Simulation summary

## rhombohedral Nb₃W(PO₄)₆ (R3)
r2SCAN+U results
G-modulus: 39.2 GPa
modulus of elasticity: 97.4 GPa
Poisson's ratio ν: 0.24
crystallographic density D_x: 3.52 g/cm³
incompressibility K: 60.8 GPa
universal elastic anisotropy (A_U): 1.5

## rhombohedral NbFe₃ (R3̄m)
r2SCAN meta-GGA results
⟨V_Bader⟩(Nb): 15.1 Å3
⟨V_Bader⟩(Fe): 12.7 Å3

## triclinic C₁₃H₁₁Cl₂NO₂S (P1̄)
r2SCAN+rVV10 results
number of 2p electrons per carbon atom in filled states: 2.8
mean energy of the filled carbon 2p states measured from the valence band edge: -4.65 eV
number of 1s electrons per hydrogen atom in filled states: 0.7
mean energy of the filled hydrogen 1s states measured from the valence band edge: -5.51 eV
number of 2p electrons per oxygen atom in filled states: 4.8
mean energy of the filled oxygen 2p states measured from the valence band edge: -3.63 eV

## monoclinic SrMn(SeO₃)₂ (P2₁/c)
r2SCAN+U results
atomic volume: 15.9 A^3/atom
observed: volume = 15.74 Å³/atom (298 K, diffraction)

## tetragonal Mg₂Pd₆Cu (P4₂/mnm)
r2SCAN meta-GGA results
interband contribution to ε_2 at 3 eV: 11
interband contribution to ε_2 at 5 eV: 5.8

## hexagonal BaSi₃ (P6₃/mmc)
r2SCAN meta-GGA results
avg. Im ε_inter for λ from 800 to 2500 nm: 8.1

## TmMo₆Se₈ Chevrel phase
r2SCAN meta-GGA results
Tm 5d projected DOS at the Fermi level (states/eV per Tm atom): 0.19
Mo 4d projected DOS at the Fermi level (states/eV per Mo atom): 0.81
Se 4p projected DOS at the Fermi level (states/eV per Se atom): 0.26

## K2NaPuO5 (Immm)
r2SCAN meta-GGA results
E_hull: 68 meV per atom
crystal binding energy relative to isolated atoms: 4.43 eV atom⁻¹
crystallographic density D_x: 4.55 g/cm³
SOC-corrected formation energy: -2.252 eV atom⁻¹

## rhombohedral K₂IBr (R3̄m)
r2SCAN+rVV10 results
number of 3p electrons per potassium atom in filled states: 6.0
mean energy of the filled potassium 3p states measured from the valence band edge: -12.21 eV
number of 5p electrons per iodine atom in filled states: 5.7
mean energy of the filled iodine 5p states measured from the valence band edge: -0.55 eV
number of 4p electrons per bromine atom in filled states: 5.8
mean energy of the filled bromine 4p states measured from the valence band edge: -1.25 eV

## triclinic K₂In₂B₂P₄O₁₆(OH)₂ (P1̄)
r2SCAN shifted to the HSE06 gap results
direct absorption edge (α = 1 μm⁻¹): 6.91 eV
computed absorption edge offset above E_g: 0.59 eV
direct absorption edge (α = 10 μm⁻¹): 7.63 eV
α_dir(589 nm): 0.00 per μm
η_max of an ideal 0.5 μm thick solar cell (direct transitions only): 0.0 %

## cubic Ca₅B₃N₆ (Im3̄m)
r2SCAN meta-GGA results
D(E_F): 0.38 per eV per atom

## orthorhombic Y₃Pd₃Cu (Imm2)
r2SCAN meta-GGA results
interband contribution to ε_2 at 0.5 eV: 67
interband contribution to ε_2 at 0.75 eV: 46
interband contribution to ε_2 at 1 eV: 34
interband contribution to ε_2 at 1.25 eV: 30
interband contribution to ε_2 at 1.5 eV: 19
interband contribution to ε_2 at 2 eV: 14